Calculated properties

Crystal & Space group & System & observed & Method & Bulk modulus [GPa] \\
\hline
PdPtCo$_2$ & Cmmm & - & - & PET-OMat-S (machine-learned potential) & 154 \\
K$_4$HI$_3$ & P4/mmm & on the lattice of K4HBr3 & - & GGA-PBEsol & 27 \\
In$_6$N$_5$P & Cm & - & - & PET-MAD-S 1.6 (machine-learned potential) & 119 \\
Mo & - & - & bulk modulus = 267 GPa & SCAN & 272 \\
ordered InP$_{0.875}$As$_{0.125}$ & Cm & - & - & PET-MAD-S 1.6 (machine-learned potential) & 63 \\
AlBNSb & P-6m2 & - & - & LDA & 69 \\
ordered In$_{0.5}$Ga$_{0.5}$Sb & P3m1 & - & - & PET-OMAD-S (machine-learned potential) & 44 \\
Au & Fm-3m & - & bulk modulus = 166 GPa (approximate) & r²SCAN & 154 \\
CdAgMg$_2$ & Fm$\bar{3}$m & - & - & GGA-PBEsol & 63 \\
PbAl$_2$GaMn$_2$ & P4mm & - & - & PET-OMat-S (machine-learned potential) & 77 \\
SrAs$_2$O$_6$ & P$\bar{3}$1m & on the lattice of CaAs2O6 & - & PET-OMat-S (machine-learned potential) & 154 \\
Zn$_3$SeTe$_2$ & P3m1 & - & - & Stillinger-Weber (force field) & 69 \\
AlAgTi & P3m1 & on the lattice of TiCuAl & - & MACE-MPA-0 (machine-learned potential) & 169 \\
ordered In$_{0.5}$Ga$_{0.25}$Al$_{0.25}$Sb & P$\bar{4}$2m & - & - & GGA-PBE & 42 \\
IrCoGe$_2$Si$_2$ & R$\bar{3}$m & - & - & SevenNet-l3i5 (machine-learned potential) & 145 \\
Tl$_2$Ga$_2$SbBi$_3$ & Pm & - & - & MACE-MPA-0 (machine-learned potential) & 28 \\
PtAg3 & Pnnm & - & - & PET-OMat-S (machine-learned potential) & 119 \\
ordered Zn$_2$Sn$_{0.5}$Si$_{0.5}$O$_4$ & P2/m & - & - & rigid-ion Morse (force field) & 157 \\
HfGeO$_4$ & P4/nbm & - & HfGeO4 (I41/a): bulk modulus = 242 GPa & GGA-PBEsol & 247 \\
ordered ZnSe$_{0.25}$Te$_{0.75}$ & R3m & - & - & PET-MAD-S 1.6 (machine-learned potential) & 50 \\
vacancy-ordered double perovskite SnRb$_2$Br$_6$ & - & on the lattice of K2SnBr6 & unstrained SnRb2Br6 (Fm-3m): bulk modulus = 13.3 GPa (Brillouin scattering / ultrasonics) & PET-OMat-S+D3(BJ) (machine-learned potential) & 17 \\
HfZnO$_3$ & R3c & - & - & SevenNet-l3i5 (machine-learned potential) & 146 \\
ZnCu$_2$GeTe$_4$ & I$\bar{4}$2m & - & - & GGA-PBEsol & 56 \\
ZrN & P6$_3$/mmc & - & ZrN (Fm-3m): bulk modulus = 248 GPa & r²SCAN & 259 \\